| Crystal | Space group | Method | V/N [Å³/atom] | expt. |
|---|---|---|---|---|
| fcc lanthanum | - | r2SCAN+rVV10 | 35.9 | volume = 37.13 Å³/atom (diffraction) |
| CdTe (cadmium telluride) | - | PBEsol+D3(BJ) | 32.7 | volume = 34.01 Å³/atom (diffraction) |
| tetragonal ZrSn<sub>3</sub>O<sub>8</sub> | I-42m | PBE+D3(BJ) | 11.6 | - |
| cubic ScGa<sub>2</sub> | Fd-3m | GGA-PBEsol | 16.9 | ScGa2 (Imma): volume = 18.06 Å³/atom (diffraction) |
| tetragonal Cs<sub>2</sub>PbCdBr<sub>2</sub>Cl<sub>4</sub> | P4/mmm | PET-OMat-S (machine-learned potential) | 35.7 | - |
| hexagonal TaNb<sub>2</sub>P<sub>3</sub> | P-6m2 | SevenNet-0 (machine-learned potential) | 16.1 | - |
| monoclinic WMoSe<sub>4</sub> | C2/m | r2SCAN+rVV10 | 20.7 | - |
| InAlO3 | R3c | MACE-MPA-0 (machine-learned potential) | 10.6 | - |
| zinc blende SnGe | - | DFT-LDA | 27.2 | - |
| AgPb | Pm-3m | EAM (force field) | 23.1 | - |
| Mg8Si3Ge | Pm-3m | r²SCAN | 21.2 | - |
| monoclinic In<sub>3</sub>GaTe<sub>2</sub>Se<sub>2</sub> | C2 | r²SCAN | 30.6 | - |
| Li3Cu2Cl5 | C2/m | GGA-PBEsol | 19.1 | - |
| trigonal CaBe<sub>2</sub>As<sub>2</sub> | P-3m1 | DFT-LDA | 16.8 | - |
| trigonal HgCd<sub>2</sub>S<sub>2</sub>Se | P3m1 | Stillinger-Weber (force field) | 25.8 | - |
| rock-salt SrTe | Fm-3m | WC | 36.1 | - |